{"compound": "MgS", "space_group": "P6_3mc", "method": "BLYP+D3", "atomic volume [Å³/atom]": 23.0, "experiment": "MgS (Fm-3m): volume = 17.61 Å³/atom (diffraction)"}
{"compound": "TiMoN2", "space_group": "P-3m1", "method": "rev-vdW-DF2", "remark": "doubtful", "density of states within about 0.2 eV of the Fermi energy [states/eV per atom]": 0.279}
{"compound": "nickeline (NiAs)", "space_group": "P63/mmc", "system": "at 5 GPa", "method": "PET-MAD-S 1.6 (machine-learned potential)", "wavenumber of the lowest-lying optical phonon at the Brillouin zone centre (negative if imaginary) [cm-1]": 128.2}
{"compound": "CdHg5S3Te3", "space_group": "P3m1", "method": "DFT-PBE", "remark": "doubtful: it includes the strain energy of another functional's geometry", "formation enthalpy [eV atom⁻¹]": -0.17}
{"compound": "TaSiAs", "space_group": "P4/nmm", "method": "BLYP", "remark": "without LO-TO splitting", "top zone-centre optical mode [cm-1]": 357, "experiment": "TaSiAs (P4/nmm): highest zone-centre phonon = 420 cm⁻¹ (nanostructure, Raman)"}
{"compound": "Cs6OBr4", "space_group": "R-3c", "system": "-2.25% biaxial strain in the (10-10) plane", "method": "DFT-PBEsol", "remark": "doubtful", "hole conductivity effective mass (directional harmonic mean) [m_e]": 6.082}
{"compound": "Cd2ZnSe3", "space_group": "I-4m2", "system": "+3% biaxial strain in the (001) plane", "method": "DFT-r2SCAN", "conduction-band effective mass [m_e]": 0.10}
{"compound": "Mo3Nb3CN5", "space_group": "P4mm", "method": "DFT-PBEsol", "formation enthalpy [eV atom⁻¹]": -0.75}